According to r²SCAN, PbCd3Se2Te2 [Cm] has a unit-cell edge length a of 16.31 Å, a lattice parameter b of 4.480 Å and a length of lattice vector c of 7.680 Å. At the r²SCAN level, a Cd atom occupying a Pd lattice site (next to 6 Co, 2 Ni and 4 Pd) in orthorhombic Co7Pd3Ni2 [Amm2] (sublattice concentration 1/9) shows a density of states within about 0.4 eV of the Fermi energy of 0.868 states/eV per atom, a spin polarization P close to the Fermi level of -68.29 %, a total spin magnetic moment of the cell of 46.8 Bohr magnetons and a maximum spin magnetic moment on a single atom of 2.064 Bohr magnetons. According to r²SCAN+D3(BJ), monoclinic SbAsAg2Se4 [P2/m] has a volume of 22.2 Å3/atom. According to MACE-MPA-0 (machine-learned potential), monoclinic Hf7TiTa4Fe4 [C2/m] has a shear modulus (VRH average) of 39.55 GPa, a Young's modulus E in the Hill approximation of 108.7 GPa, a maximum zone-centre vibrational frequency of the computational cell of 180.9 cm-1, an E_mix (ref. Ti2TaFe and Hf2TaFe, both I4/mmm) of 6.372 meV per atom, a Poisson's ratio (Hill) of 0.374 and a polycrystalline longitudinal elastic wave velocity vl of 3.841 km/s. At the PET-MAD-S 1.6 (machine-learned potential) level, orthorhombic GeCSi6 [Cmm2] shows a volume of 18.8 Å3/atom. At the r²SCAN+D3(BJ)-ATM level, the (110) face of tetragonal IrRh4 [I4/m] (slab thickness = 8.5 Å) shows a density of states within about 0.2 eV of the Fermi energy of 1.376 states/eV per atom. According to PBEsol, orthorhombic CuAlSSe [Ama2] (remark: doubtful: the gap is so narrow that the bands may be inverted) has a harmonic mean of the directional hole effective masses of 0.322 mₑ. According to mBEEF, monoclinic ordered HfTe0.25Se0.75 [C2] has an E_mix (ref. HfSe and HfTe, both I41md) of 40.40 meV per atom. According to HSE06, tetragonal AgBiF4 [I41md] has a theoretical maximum gap around the Fermi energy of 4.752 eV and a theoretical energy gap between occupied and unoccupied states of 4.752 eV. At the r²SCAN level, La2Mn2CGe2 [C2/m] shows a lowest zone-center optical phonon frequency (negative if imaginary) of 99.25 cm-1. According to EAM (force field), monoclinic NiPd3Ti4 [Cm] (remark: doubtful) has a bulk modulus of 130 GPa. At the HISS level, the (001) face of cubic Nb3Al2C [P4132] (slab thickness = 3.5 Å) shows a theoretical band gap of 0.00 eV. At the r²SCAN level, a Pb atom occupying a Ta lattice site (next to 6 C) in trigonal TaNbCN [P3m1] (sublattice concentration 1/12) shows an energy of substitution of 8.57 eV. At the HSE06 level, the (100) face of tetragonal Na2CrO4 [I-42m] (slab thickness = 5.5 Å) shows a VBM depth below vacuum of 7.42 eV. According to HSE06, the (11-20) face of hexagonal Hf2N2Se [P63/mmc] (slab thickness = 7.2 Å) has a theoretical band gap of 2.46 eV. According to r²SCAN-L, a neutral Cs interstitial in Cs2PdAuO4 [Amm2] (32-atom cell, from the pure elements) (remark: doubtful: it includes the strain energy of another functional's geometry) has an E_f of -1.91 eV. According to LDA, a Br atom occupying a S lattice site (site 1 of 4) in trigonal Bi5SbS4Te5 [P3m1] (sublattice concentration 1/12) has a theoretical energy gap between occupied and unoccupied states of 0.000 eV. When undoped GeSe (Pnma) is measured, the band gap is 1.2 eV (optical). At the DD-RSH-CAM level, a Te atom occupying a Ge lattice site in α-GeSe (sublattice concentration 1/16) shows a theoretical maximum gap around the Fermi energy of 1.019 eV and a theoretical energy gap between occupied and unoccupied states of 1.019 eV. In experiments on Ca2Pb (Pnma), the formation enthalpy is -215.6 kJ/mol. According to r²SCAN, Ca2Pb [Pnma] (remark: doubtful: it includes the strain energy of another functional's geometry) has a ΔEf of -0.71 eV atom⁻¹. According to PBEsol, orthorhombic Cs2MgBr3Cl [Immm] has a polycrystalline shear wave velocity of 1.420 km/s and a Debye temperature (elastic) of 145.8 K. At the PET-MAD-S 1.6+D3(BJ) (machine-learned potential) level, a sheet of Ga2SeS [Cm] (2 layers) shows an energy of cleavage of 0.30 J/m^2. At the LDA level, a (001) film of ZrWSi (about 8 Å thick (on the ordered crystal's own axes), with Ta for the outermost Zr) shows a theoretical band gap of 0.00 eV. According to DD-r²SCANH, a neutral H vacancy in HSbS2 [P-1] (32-atom cell) (remark: doubtful) has a theoretical maximum gap around the Fermi energy of 0.974 eV. At the SG4 level, orthorhombic Ba3Pb5 [Cmcm] (remark: doubtful: it includes the strain energy of another functional's geometry) shows a ΔEf of -0.52 eV atom⁻¹.